First-principles data

ZrAgSn (space group F-43m) was studied in PET-OMat-S (machine-learned potential), where its heat of formation equals -0.10 eV/atom.
Within LAK, B2 RuAl is found to have a theoretical bandgap of 0.00 eV. Measurements on it find a band gap of 0 eV (metallic, no gap).
Within r2SCAN meta-GGA, YSbS3 (space group P21/m) (remark: doubtful) is found to have a CBM effective mass of 0.81 m₀.
Within mBEEF, ScNi4Cu (space group F-43m) (at 6 GPa) is found to have an electronic DOS in a window of about ±0.2 eV centered on the Fermi energy of 0.908 states/eV per atom.
Within DFT-LDA, Li2InAlSe4 (space group I-4) is found to have a theoretical bandgap of 2.18 eV.
Within r2SCAN meta-GGA, Li2SrSe2 (space group P-3m1) is found to have a static dielectric constant ε_0 of 8.9.
Zr2CB (space group P4mm) was studied in SevenNet-l3i5 (machine-learned potential), where its heat of formation equals -0.64 eV/atom.
Ag2GaAlSe4 (space group I-4) was studied in r2SCAN meta-GGA, where its CBM effective mass equals 0.14 m₀.
Within DFT (PBEsol), GePtO4 (space group I41md) is found to have a hole effective mass (harmonic mean over directions) of 1.785 m₀.
CaRhSi (space group P4/nmm) was studied in r2SCAN meta-GGA, where its heat of formation equals -0.89 eV/atom.
Within DFT (PBEsol), CuLu3Sb2Te2 (space group P-4m2) is found to have a V/N of 34.6 A^3/atom.
ZrNb2Mn (space group Immm) was studied in DFT-LDA, where its electronic DOS in a window of about ±0.2 eV centered on the Fermi energy equals 0.772 states/eV per atom and its mean carrier speed at the Fermi energy equals 4.243 10⁵ m/s.